DFT results

L12 Fe3Ga in Pm-3m by DFT-r2SCAN => lattice constant a 3.641 angstrom, density 8.162 g cm⁻³, average nearest-neighbor distance ⟨d_NN⟩ 2.575 angstrom [experiment: a = 3.701 Å (diffraction)]
K₂Na₂SSe in P4mm, No. 99 by DFT-HSE06 => lattice constant a 4.664 angstrom, lattice constant c 7.591 angstrom, density 2.365 g cm⁻³, average nearest-neighbor distance ⟨d_NN⟩ 2.976 angstrom, average distance from S to its 4 nearest neighbors 2.822 angstrom
MgCd₂S₂Se in Imm2, No. 44, P = 1 GPa by DFT-HSE06 => lattice constant a 4.151 angstrom, unit-cell parameter b 4.162 angstrom, lattice constant c 17.53 angstrom, density 4.300 g cm⁻³, average nearest-neighbor distance ⟨d_NN⟩ 2.512 angstrom, shortest Cd–X distance (X in the first shell) 2.535 angstrom
Cu₂Ga₂Se₃S in C2, No. 5, P = 3 GPa by DFT-HSE06 => lattice constant a 12.10 angstrom, unit-cell parameter b 5.515 angstrom, lattice constant c 5.489 angstrom, density 5.427 g cm⁻³, average nearest-neighbor distance ⟨d_NN⟩ 2.322 angstrom, shortest S–X distance (X in the first shell) 2.270 angstrom
AlB₂N₃ in Cm, No. 8, P = 5 GPa by r2SCAN+rVV10 => lattice constant a 5.637 angstrom, unit-cell parameter b 2.618 angstrom, lattice constant c 6.934 angstrom, density 2.999 g cm⁻³, average nearest-neighbor distance ⟨d_NN⟩ 1.528 angstrom, shortest B–X distance (X in the first shell) 1.467 angstrom
HfZr₂NbN₄ in I4/mmm, No. 139 by DFT-r2SCAN => lattice constant a 4.530 angstrom, lattice constant c 9.059 angstrom, density 9.111 g cm⁻³, average nearest-neighbor distance ⟨d_NN⟩ 2.246 angstrom
CdIn₂S₂Se₂ in C2, No. 5 by DFT-r2SCAN => lattice constant a 8.187 angstrom, unit-cell parameter b 11.38 angstrom, lattice constant c 5.811 angstrom, density 4.815 g cm⁻³, average nearest-neighbor distance ⟨d_NN⟩ 2.528 angstrom, angle β between the conventional lattice vectors a and c 134.1 degrees
CuAl2-type In₂Cu by DFT-r2SCAN => lattice constant a 6.610 angstrom, lattice constant c 5.369 angstrom, density 8.302 g cm⁻³, average nearest-neighbor distance ⟨d_NN⟩ 2.771 angstrom, shortest Cu–X distance (X in the first shell) 2.684 angstrom, first-shell Cu bond distance (max.) 2.814 angstrom
Sc2IrAg in P4/mmm by DFT-r2SCAN => lattice constant a 4.717 angstrom, lattice constant c 3.224 angstrom, density 9.025 g cm⁻³, average nearest-neighbor distance ⟨d_NN⟩ 2.857 angstrom
strontium dioxide in Cmcm, No. 63, +2.25% strain applied along the [001] axis by DFT-r2SCAN => lattice constant a 5.124 angstrom, unit-cell parameter b 8.233 angstrom, lattice constant c 5.003 angstrom, density 3.764 g cm⁻³, average nearest-neighbor distance ⟨d_NN⟩ 1.826 angstrom, shortest O–X distance (X in the first shell) 1.495 angstrom [experiment: unstrained SrO2 (tetragonal, I4/mmm): density = 4.71 g/cm³ (X-ray density)]
InAl₂NAs₂ in P3m1, No. 156 by DFT-r2SCAN => lattice constant a 3.858 angstrom, lattice constant c 9.368 angstrom, density 4.574 g cm⁻³, average nearest-neighbor distance ⟨d_NN⟩ 2.210 angstrom, average distance from In to its 3 nearest neighbors 2.312 angstrom
CsLaS₂ in R3m, No. 160 by DFT-r2SCAN => lattice constant a 4.316 angstrom, lattice constant c 24.50 angstrom, density 4.234 g cm⁻³, average nearest-neighbor distance ⟨d_NN⟩ 3.074 angstrom